MgGaAlSe2STe (space group P1) by LAK -> V/N 27.3 A^3/atom
tetragonal Li2BaP2 (space group I4/mmm) by DFT (PBEsol) -> V/N 19.3 A^3/atom
monoclinic CsO2F2 (space group C2/m), at the lattice parameters of RbO2F2 by AM05 (remark: doubtful: it relaxed to a cell whose proportions differ from the given one's by over 8%) -> DOS within ~0.2 eV of EF 1.008 states/eV per atom
monoclinic Sr2YInAg2Se6 (space group Cm) by SevenNet-l3i5 (machine-learned potential) -> E_f -1.20 eV per atom
monoclinic Ca2Mn2Rh2As3P (space group C2) by r2SCAN meta-GGA -> density 6.365 g/cc, mean distance to the closest neighbouring atom 2.476 Å, a 5.727 Å, b 10.36 Å, lattice constant c 5.732 Å, lattice angle β of the conventional cell 90.37 degrees
monoclinic TiNbSe4 (space group P2/m), (001) biaxial strain, ε = +2% by rVV10 -> min. optical phonon freq. at Γ (imag. as negative) 88.14 cm-1
rhombohedral Zn4SSeTe2 (space group R3m) by PET-OMat-S (machine-learned potential) -> V/N 25.7 A^3/atom
cubic barium calcium tungstate (space group Fm-3m) by optB88-vdW -> calculated E_gap 2.69 eV [experiment: Ba2CaWO6 (I4/m): band gap 3.6 eV (powder, diffuse reflectance)]
trigonal magnesium orthosilicate (space group P-3m1) by HSE06+BSE -> refractive index at 589 nm including excitonic effects 1.710 [experiment: Mg2SiO4 (orthorhombic, Pnma): refractive index 1.65 (at 589 nm)]
monoclinic As4SeS3Cl4 (space group Cm) by r²SCAN+D3(BJ) -> E_f -0.46 eV per atom
tetragonal LaNiGa3 (space group I-4m2) by DFT (PBEsol) -> V/N 18.1 A^3/atom
rhombohedral carbon (space group R-3m), [0001] axis strained uniaxially by +1.2% by r²SCAN+rVV10 (remark: doubtful: the k-mesh, or the interpolation on it, may be too coarse; without LO-TO splitting) -> maximum zone-center phonon frequency (no LO-TO splitting) 1613 cm-1 [experiment: unstrained C (diamond, Fd-3m): highest zone-centre phonon 1332.3 cm⁻¹ (triply degenerate, only first-order mode, Raman)]
Ta2Pb (space group I4/mmm) by DFT-LDA -> DOS within ~0.2 eV of EF 0.429 states/eV per atom, average Fermi velocity 5.107 10⁵ m/s
monoclinic ruthenium(VIII) oxide (space group C2/c), at p = 1.5 GPa by MACE-MPA-0+D3(BJ) (machine-learned potential) -> V/N 14.7 A^3/atom
MgY2Rh2 (space group Immm), at 1.5 GPa by optPBE-vdW -> DOS within ~0.2 eV of EF 0.536 states/eV per atom
cubic Cs2SrMnI6 (space group Fm-3m) by r²SCAN+rVV10 -> V/N 44.3 A^3/atom
GaB3AsBi3 (space group Cm) by DFT (PBEsol) -> E_f 0.55 eV per atom
PtIr3Ge2Si2 (space group Amm2) by HISS+SOC -> calculated E_gap 0.00 eV
trigonal Sr2CaSe3 (space group P-3m1) by DFT-LDA (remark: without LO-TO splitting) -> maximum zone-center phonon frequency (no LO-TO splitting) 236 cm-1
orthorhombic BaPb2 (space group Pnma) by DFT (PBEsol) -> V/N 35.6 A^3/atom
monoclinic NaLiLaScTe4 (space group P2/m) by r2SCAN meta-GGA -> density 4.944 g/cc, mean distance to the closest neighbouring atom 3.051 Å, a 7.647 Å, b 4.397 Å, lattice constant c 7.660 Å, lattice angle β of the conventional cell 109.2 degrees
monoclinic BaHfBi2O8 (space group C2/m) by MACE-MPA-0 (machine-learned potential) -> min. optical phonon freq. at Γ (imag. as negative) 43.79 cm-1
cubic Ba2RuInO6 (space group Fm-3m), (111) biaxial strain, ε = +1.5% by r2SCAN meta-GGA (remark: not the ground state) -> min. optical phonon freq. at Γ (imag. as negative) 50.65 cm-1
orthorhombic Mo3TiC4 (space group Cmmm), at the lattice parameters of Nb3TiC4 by DFT (PBEsol) -> DOS within ~0.2 eV of EF 0.548 states/eV per atom